DFT results

Q: What does r²SCANh give for TlLi₃O₂ [P4/nmm, no. 129]?
A: The calculated VBM–CBM gap is 2.67 eV.

Task: estimate the evGW0 result for BaNa₄P₂ [R3̄m, no. 166].
Answer: calculated VBM–CBM gap 2.09 eV

Task: estimate the DD-RSH-CAM with spin-orbit coupling result for CuNaSe [P4/nmm, no. 129].
Answer: calculated VBM–CBM gap 1.83 eV

Q: What does HSE06 give for SnHgCs₂ [P3₁21, no. 152]?
A: The calculated VBM–CBM gap is 0.76 eV.

Q: What does r²SCAN+U give for AgVCl3 [R-3]?
A: The calculated VBM–CBM gap is 2.37 eV.

Task: estimate the HSE06 result for NiPS₃ [C2/m, no. 12].
Answer: calculated VBM–CBM gap 2.97 eV
Experiment gives it an optical gap of 1.8 eV (roughly, the onset of absorption above weak d–d peaks, between 10 and 400 K, by spectroscopic ellipsometry, on a single crystal).

Q: What does DD-r²SCANH with spin-orbit coupling give for K₃TeF [Pm3̄m, no. 221]?
A: The calculated VBM–CBM gap is 4.50 eV.

Q: What does r²SCAN+rVV10 give for Li2CdSnS4 [Pmn21]?
A: The calculated VBM–CBM gap is 2.46 eV.
Measurements on it find a band gap of 3.26 eV (powder, diffuse reflectance).

Q: What does r²SCANh give for matlockite-type BiOBr?
A: The calculated VBM–CBM gap is 3.22 eV.
Measurements on BiOBr (P4/nmm) find a band gap of 2.8 eV.

Task: estimate the r2SCAN result for AlCuMgH₆ [P4₂nm, no. 102].
Answer: calculated VBM–CBM gap 1.49 eV

Q: What does r2SCAN give for La2Au7Sb3 [R32] (no spin)?
A: The calculated VBM–CBM gap is 0.00 eV.

Q: What does HSE06 give for Ra2LaTaO6 [Fm-3m]?
A: The calculated VBM–CBM gap is 5.02 eV.